{"compound": "MgTiCo₆C₂", "space_group": "P4/mmm, tetragonal", "method": "r2SCAN", "volume [Å³/atom]": 10.4}
{"compound": "zinc-blende GaP", "space_group": "F-43m", "method": "GW (G0W0@PBE)", "calculated Eg (direct) [eV]": 2.334, "experiment": "smallest direct gap = 2.9 eV (0 K)"}
{"compound": "ordered NiGa₀.₂₅Al₀.₇₅", "space_group": "P4/mmm, tetragonal", "method": "PET-OMat-S (machine-learned potential)", "volume [Å³/atom]": 12.1}
{"compound": "Ti₂NbVN₄", "space_group": "C2/m, monoclinic", "method": "PBE", "remark": "doubtful: it includes the strain energy of another functional's geometry", "E_form [eV per atom]": -1.40}
{"compound": "HfTi₂NbN₄", "space_group": "P2/m, monoclinic", "method": "PET-MAD-S 1.6 (machine-learned potential)", "minimum optical phonon frequency ω_min at the Γ point (imaginary modes negative) [cm⁻¹]": -130.3}
{"compound": "WMoN2", "space_group": "P-3m1", "method": "SCAN", "density of states within about 0.4 eV of the Fermi energy [states/eV per atom]": 0.334}
{"compound": "Al₃AsSb₂", "space_group": "Imm2, orthorhombic", "method": "r2SCAN", "volume [Å³/atom]": 27.2}
{"compound": "TaSnS2Se2", "space_group": "P-6m2", "method": "LDA", "density of states within about 0.2 eV of the Fermi energy [states/eV per atom]": 0.436}
{"compound": "WNb₂CN₂", "space_group": "P6̄m2, hexagonal", "method": "MACE-MPA-0 (machine-learned potential)", "minimum optical phonon frequency ω_min at the Γ point (imaginary modes negative) [cm⁻¹]": 84.78}
{"compound": "Ti2GeO6", "space_group": "C2", "method": "rigid-ion Morse (force field)", "remark": "doubtful", "minimum optical phonon frequency ω_min at the Γ point (imaginary modes negative) [cm⁻¹]": 14.25}
{"compound": "YAlSe3", "space_group": "Imma", "method": "PBEsol", "volume [Å³/atom]": 22.9}
{"compound": "Si5GeN8", "space_group": "Pm", "system": "+1.2% uniaxial strain along [010]", "method": "HSE06@PBE", "calculated Eg (direct) [eV]": 5.659}
{"compound": "CsLiCoF₄", "space_group": "P4/mmm, tetragonal", "system": "at a pressure of 3 GPa", "method": "HSE03", "calculated band-gap energy [eV]": 0.00}
{"compound": "Y₄PTe₃", "space_group": "Pm3̄m, cubic", "method": "LDA", "remark": "doubtful", "density of states within about 0.2 eV of the Fermi energy [states/eV per atom]": 0.520}
{"compound": "HfZrSnSiO8", "space_group": "Pmmm", "method": "PBEsol", "volume [Å³/atom]": 11.4}
{"compound": "Al₂NP", "space_group": "Ima2, orthorhombic", "method": "r2SCAN", "remark": "doubtful", "Debye temperature ΘD from the average sound velocity [K]": 677.4}
{"compound": "ordered Ga₀.₅Al₀.₅P", "space_group": "R3m, rhombohedral", "system": "(0001) in-plane biaxial strain of +3%", "method": "MACE-MPA-0 (machine-learned potential)", "E_strained − E_unstrained [meV atom⁻¹]": 20.89, "mean in-plane stress σ∥ (positive = tensile) [GPa]": 5.151}
{"compound": "ordered Ba₀.₅Ca₀.₅TiO₃", "space_group": "Fm3̄m, cubic", "system": "(001) in-plane biaxial strain of -2.4%", "method": "PET-OMat-S+D3(BJ) (machine-learned potential)", "E_strained − E_unstrained [meV atom⁻¹]": 16.85, "mean in-plane stress σ∥ (positive = tensile) [GPa]": -9.669}
{"compound": "NbPtS₂Se₂", "space_group": "C2/m, monoclinic", "method": "rVV10", "volume [Å³/atom]": 22.1}
{"compound": "ZrHf3Si2Ge2", "space_group": "Pmm2", "method": "PET-OMat-S (machine-learned potential)", "volume [Å³/atom]": 18.5}
{"compound": "CeAlGe", "space_group": "I4₁md, tetragonal", "system": "-3% strain applied along the [100] axis", "method": "PBEsol", "density of states within about 0.2 eV of the Fermi energy [states/eV per atom]": 2.118, "near-EF spin polarization [%]": 74.57, "highest spin magnetic moment among all atomic sites [μB]": 0.669, "E_strained − E_unstrained [meV atom⁻¹]": 5.038, "tension-positive uniaxial stress [GPa]": -2.505}
{"compound": "MgZn2O3", "space_group": "P3m1", "method": "GW (G0W0@PBE)", "calculated Eg (direct) [eV]": 2.597, "experiment": "MgZn2O3 (alloy, P63mc): band gap = 3.99 eV (film, optical transmission)"}
{"compound": "DyV₆P₆", "space_group": "P6/mmm, hexagonal", "method": "PBE", "E_form [eV per atom]": -0.73}
{"compound": "GaAl4Sb5", "space_group": "Imm2", "system": "+2% uniaxial strain along [010]", "method": "PBEsol", "remark": "doubtful", "average electron effective mass [m_e]": 0.16}
{"compound": "NbSSe", "space_group": "R3m, rhombohedral", "system": "in the MoSSe lattice", "method": "PBE+D3(BJ)", "K0 [GPa]": 68}
{"compound": "ordered TiSi₀.₅Ge₀.₅", "space_group": "Pmmm, orthorhombic", "method": "LDA", "density of states within about 0.2 eV of the Fermi energy [states/eV per atom]": 0.566, "average electron speed at the Fermi level [10⁵ m/s]": 3.921}
{"compound": "LaTeF", "space_group": "P4/nmm, tetragonal", "method": "PET-MAD-S 1.6 (machine-learned potential)", "volume [Å³/atom]": 23.8}
{"compound": "Ni", "space_group": "Im-3m", "method": "PBE", "density of states within about 0.2 eV of the Fermi energy [states/eV per atom]": 2.038, "average electron speed at the Fermi level [10⁵ m/s]": 2.669}
{"compound": "PbSi9", "space_group": "I-4", "system": "+3.6% shear strain between [110] and [001]", "method": "GLLB-SC", "calculated Eg (direct) [eV]": 1.263}
{"compound": "K2TaSbO6", "space_group": "Fm-3m", "method": "SevenNet-0 (machine-learned potential)", "volume [Å³/atom]": 13.0}
{"compound": "Sr₂MgReO₆", "space_group": "Fm3̄m, cubic", "system": "[001], [110] shear strain component = +2.4%", "method": "PBE", "density of states within about 0.2 eV of the Fermi energy [states/eV per atom]": 0.367, "near-EF spin polarization [%]": 75.75, "highest spin magnetic moment among all atomic sites [μB]": 0.733, "E_strained − E_unstrained [meV atom⁻¹]": 1.761, "shear stress [GPa]": 1.862}
{"compound": "GeBi₃SbTe₇", "space_group": "P3m1, trigonal", "system": "(0001) in-plane biaxial strain of -1.5%", "method": "LDA", "calculated Eg (direct) [eV]": 0.377}